[r²SCAN+rVV10] Sb2AsS2 (C2/m), Mo(Sb) center (3-fold site), 1 in 12: calculated widest band gap in the vicinity of the Fermi level = 0.299 eV, calculated energy separation between the highest filled and lowest empty states = 0.299 eV
[PBEsol+SOC] gadolinium oxytelluride(101) slab (I4/mmm), 3.7 Å film: CBM depth below vacuum = 2.54 eV
[optB86b-vdW] dicalcium cuprate (Immm), Zr(Cu) center, 20% Zr: DOS near EF (about ±0.4 eV) = 0.252 states/eV per atom
[DFT (PBEsol)] Ir3Sc3Ge2Si (P31m), Cu(Ir) center, 1 in 9: DOS near EF (about ±0.4 eV) = 0.386 states/eV per atom
[r2SCAN meta-GGA] Nb5Se4 (I4/m), Co(Nb) center (12-fold site), 1 in 15: DOS near EF (about ±0.4 eV) = 0.536 states/eV per atom, spin polarization near the Fermi level = -3.92 %, total spin moment ms of the cell = 1.017 μB, maximum site-projected spin moment = 1.462 μB
[r2SCAN meta-GGA] InNi2Zr2(110) slab (Cmmm), 11.3 Å film: work function = 3.69 eV
[r2SCAN meta-GGA] Mg3SSe2 (Cc), (010) surface, 18.6 Å film: calculated lowest direct bandgap = 3.513 eV
[DFT (PBEsol)] vanadium monoboride (P21/m): cell volume per atom = 8.9 Å³/atom [observed: VB (Cmcm): volume 9.43 Å³/atom (diffraction)]
[HSEsol] MoTiGe4(110) slab (F222), 6.4 Å film (remark: doubtful): DOS near EF (about ±0.2 eV) = 0.340 states/eV per atom
[DFT (PBEsol)] Au2LaGe2 (I4/mmm), Cu(Au) center, 1 in 10: substitutional energy = 0.15 eV
[r²SCAN+rVV10] SnZn5Sc6(010) slab (Cmmm), 21.3 Å film: surface energy σ = 1.68 J m⁻²
[DFT (PBEsol)] ThNa2F6(11-20) slab (P-31m), 5.6 Å film: CBM depth below vacuum = 1.88 eV
[HSE06 hybrid DFT] Li2SOH2 (Pmn21): calculated bandgap = 4.57 eV
[HSE06 hybrid DFT] ZnAg4Sc5(101) slab (P4/mmm), 6.6 Å film (remark: doubtful: it includes the strain energy of another functional's geometry): surface energy σ = 1.42 J m⁻²
[HSE06 hybrid DFT] InHBr (C2/m), (001) surface, 4.5 Å film: CBM depth below vacuum = 2.30 eV
[PET-OMAD-S (machine-learned potential)] In5Zn2Zr4 (P2/m), neutral Zn(i) center, 33-atom cell, from the pure elements: formation energy = 0.86 eV